Task: estimate the r2SCAN result for Fe6Ga2B (space group Fm-3m, cubic).
Answer: maximum magnetic moment on an individual atom 2.46 Bohr magnetons, saturation magnetic polarisation Js 1.61 T, magnitude of the spin polarisation of the Fermi-level density of states 60 % and min(E_non-FM) − EFM 126 meV per magnetic atom

Task: estimate the r2SCAN result for LiFeP (space group P4/nmm, tetragonal).
Answer: maximum magnetic moment on an individual atom 2.39 Bohr magnetons, saturation magnetic polarisation Js 0.00 T, magnitude of the spin polarisation of the Fermi-level density of states 0.00 % and min(E_non-FM) − EFM -165 meV per magnetic atom

Task: estimate the r²SCAN+U result for CuCd(AsO4)(OH) (space group Pnma, orthorhombic).
Answer: maximum magnetic moment on an individual atom 0.74 Bohr magnetons, saturation magnetic polarisation Js 0.00 T and min(E_non-FM) − EFM -1 meV per magnetic atom

Q: What does r2SCAN give for Co23B6 (space group Fm-3m)?
A: The maximum magnetic moment on an individual atom is 2.23 Bohr magnetons, the saturation magnetic polarisation Js is 1.44 T, the magnitude of the spin polarisation of the Fermi-level density of states is 54 % and the min(E_non-FM) − EFM is 23 meV per magnetic atom.

Task: estimate the r2SCAN result for Ba2CrTaO6 (space group P63/mmc).
Answer: maximum magnetic moment on an individual atom 2.29 Bohr magnetons, saturation magnetic polarisation Js 0.00 T and min(E_non-FM) − EFM -77 meV per magnetic atom

Measurements on Na2CoGeO4 (phase not stated) find an ordered moment of 3 μB (for Co, 1.2 K).
Task: estimate the r²SCAN+U result for Na2CoGeO4 (space group Pc, monoclinic) (remark: the magnetic order is undecided).
Answer: maximum magnetic moment on an individual atom 2.50 Bohr magnetons, saturation magnetic polarisation Js 0.33 T and min(E_non-FM) − EFM 0.0 meV per magnetic atom

Task: estimate the r²SCAN+U result for RbBaMnO4 (space group Pnma) (remark: the magnetic order is undecided).
Answer: maximum magnetic moment on an individual atom 1.53 Bohr magnetons, saturation magnetic polarisation Js 0.19 T and min(E_non-FM) − EFM 0.0 meV per magnetic atom

Experimentally, Co2TiSn (Fm-3m) has an ordered moment of 1.03 μB (for Co, Moment per Co) and a saturation moment per atom of 0.49 μB (full Heusler).
Q: What does r2SCAN give for Heusler Co2TiSn?
A: The maximum magnetic moment on an individual atom is 1.25 Bohr magnetons, the saturation magnetic polarisation Js is 0.42 T, the magnitude of the spin polarisation of the Fermi-level density of states is 100 % and the min(E_non-FM) − EFM is 122 meV per magnetic atom.